DFT results

DFT-r2SCAN run on PtAlTaO6 (P42nm) (remark: without LO-TO splitting) finished: highest zone-center phonon frequency = 839 cm⁻¹
r2SCAN+rVV10 run on monoclinic GeP (C2/m) (remark: without LO-TO splitting) finished: highest zone-center phonon frequency = 378 cm⁻¹ [experiment: highest zone-centre phonon 375 cm⁻¹ (single crystal, polarised Raman)]
r2SCAN+rVV10 run on Cs3Nb2Cl9 (P63/mmc) (remark: without LO-TO splitting) finished: highest zone-center phonon frequency = 349 cm⁻¹
r2SCAN+U run on CuMnSbO6 (P42nm) (remark: without LO-TO splitting) finished: highest zone-center phonon frequency = 779 cm⁻¹
r2SCAN+U+rVV10 run on Rb3Mo2Br9 (P63/mmc) (remark: without LO-TO splitting) finished: highest zone-center phonon frequency = 254 cm⁻¹
DFT-r2SCAN run on LaFe4Al8 (I4/mmm) (remark: without LO-TO splitting) finished: highest zone-center phonon frequency = 353 cm⁻¹
r2SCAN+U run on cubic perovskite cesium manganese fluoride (remark: without LO-TO splitting) finished: highest zone-center phonon frequency = 309 cm⁻¹
r2SCAN+rVV10 run on In3HfF7 (Cm) (remark: has imaginary modes; without LO-TO splitting) finished: highest zone-center phonon frequency = 586 cm⁻¹
DFT-r2SCAN run on BaNdInO4 (P21/c) (remark: without LO-TO splitting) finished: highest zone-center phonon frequency = 668 cm⁻¹
DFT-r2SCAN run on zinc pyroarsenate (Zn2As2O7) (C2/c) (remark: without LO-TO splitting) finished: highest zone-center phonon frequency = 954 cm⁻¹
DFT-r2SCAN run on silver metaborate (AgBO2) (I-42d) (remark: without LO-TO splitting) finished: highest zone-center phonon frequency = 965 cm⁻¹
r2SCAN+rVV10 run on Bi4GeS7 (Cm) (remark: has imaginary modes; without LO-TO splitting) finished: highest zone-center phonon frequency = 293 cm⁻¹
DFT-r2SCAN run on Y2BiF11 (Ibam) (remark: has imaginary modes; without LO-TO splitting) finished: highest zone-center phonon frequency = 619 cm⁻¹
DFT-r2SCAN run on Sr5Al2F16 (Ccce) (remark: has imaginary modes; without LO-TO splitting) finished: highest zone-center phonon frequency = 674 cm⁻¹
r2SCAN+U run on K2Cr3Cl2F6 (P21/c) (remark: without LO-TO splitting) finished: highest zone-center phonon frequency = 541 cm⁻¹
DFT-PBEsol run on GdNbO4 (C2/c) (remark: without LO-TO splitting) finished: highest zone-center phonon frequency = 791 cm⁻¹